First-principles data

crystal, symmetry, case, experiment, theory, remark, cell volume per atom [Å^3/atom]
W3P, No. 121, -, -, DFT (PBEsol), -, 14.4
Ge3Si3N8, No. 9, +1% (001) biaxial strain, -, DFT (PBEsol), -, 11.6
CoAg, No. 166, non-spin-polarized, -, RPBE, -, 14.7
ZrTiSi2, No. 26, "ε_[100] = -2%, uniaxial", -, DFT-LDA, -, 15.6
CdO, P63/mmc, -, CdO (Fm-3m): volume = 12.95 Å³/atom (diffraction), PET-OMAD-S (machine-learned potential), -, 13.2
AgCuAl3, No. 8, "ε_[100] = +0.8%, uniaxial", -, DFT (PBEsol), -, 15.1
Sb2Sc5N7, I-4m2, -, -, MACE-MPA-0 (machine-learned potential), doubtful: it relaxed to a cell whose proportions differ from the given one's by over 8%, 15.8
MoCrO6, No. 38, -0.75% (001) biaxial strain, -, DFT (PBEsol), -, 13.6